First-principles data

Q: What does revPBE give for hafnium diselenide (space group P4₂/nmc)?
A: The volume is 24.3 Å^3/atom.

Q: What does PBEsol give for Cu3PS4 (space group Pm) (-1.6% biaxial strain in the (001) plane)?
A: The volume is 16.7 Å^3/atom.
In experiments on unstrained Cu3PS4 (Pmn21), the volume is 17.52 Å³/atom (diffraction).

Task: estimate the r2SCAN result for InGeSbTe₄ (space group I4̄m2) (pressure: 4 GPa).
Answer: volume 28.9 Å^3/atom

Q: What does Stillinger-Weber (force field) give for CdZn₃S₂Se₂ (space group P3m1)?
A: The volume is 22.4 Å^3/atom.

Q: What does LDA give for TiSnO₄ (space group Cmmm)?
A: The volume is 11.0 Å^3/atom.

Task: estimate the CHGNet 0.3.0 (machine-learned potential) result for L10 PdFe (space group P4/mmm) (remark: doubtful: it relaxed to a cell whose proportions differ from the given one's by over 8%).
Answer: volume 13.9 Å^3/atom

Q: What does PBE give for SnSiGe₂ (space group P3m1)?
A: The volume is 25.8 Å^3/atom.

Q: What does PET-OMAD-S (machine-learned potential) give for Hf₃Ti₂Ga₃ (space group P6₃/mcm) ((0001) biaxial strain, ε = -1.2%)?
A: The volume is 17.4 Å^3/atom.

Q: What does PBE give for CoNi₃Si₈ (space group Cmmm)?
A: The volume is 13.2 Å^3/atom.

Task: estimate the PBEsol result for wurtzite gallium antimonide.
Answer: volume 28.4 Å^3/atom

Q: What does PET-OMAD-S (machine-learned potential) give for gamma-pentatantalum trisilicide?
A: The volume is 15.7 Å^3/atom.
As measured, Ta5Si3 (I4/mcm) has a volume of 15.76 Å³/atom (diffraction).

Task: estimate the optB88-vdW result for zinc-blende SiGe.
Answer: volume 22.2 Å^3/atom

Task: estimate the PBE+D3(BJ) result for Al₃B₅Sb₈ (space group P3m1).
Answer: volume 20.5 Å^3/atom

Task: estimate the LDA result for In₅AsSb₄ (space group R3m).
Answer: volume 32.4 Å^3/atom

Q: What does PBE give for TaWC2 (space group Pmm2) (+1% biaxial strain in the (001) plane)?
A: The volume is 11.2 Å^3/atom.

Task: estimate the PBEsol result for CoAgCuAl (space group I4̄m2) ((001) biaxial strain, ε = +2%).
Answer: volume 13.1 Å^3/atom

Q: What does PBE give for Pt₂CuIn (space group P4/mmm) (uniaxially strained by -1% along [100])?
A: The volume is 15.8 Å^3/atom.

Task: estimate the SCAN result for NiRu₃Si₈ (space group Pm3̄m).
Answer: volume 14.2 Å^3/atom

Q: What does SevenNet-0 (machine-learned potential) give for PbSrTiSnO₆ (space group P4/mmm)?
A: The volume is 13.2 Å^3/atom.

Task: estimate the Tersoff (force field) result for GeSi7 (space group R3m) (-1.5% biaxial strain in the (0001) plane).
Answer: volume 19.9 Å^3/atom

Q: What does MACE-MPA-0 (machine-learned potential) give for Sn₃STe₂ (space group I4/mmm)?
A: The volume is 30.2 Å^3/atom.

Task: estimate the PBEsol result for Y₂PCl₃ (space group P4/mmm) ((100) biaxial strain, ε = -1.5%).
Answer: volume 25.4 Å^3/atom

Task: estimate the LDA result for SrPd₅ (space group P6/mmm).
Answer: volume 17.6 Å^3/atom
When it is measured, the volume is 18.66 Å³/atom (diffraction).

Task: estimate the PBEsol result for Tl₃Cu₅O₄ (space group C2).
Answer: volume 17.4 Å^3/atom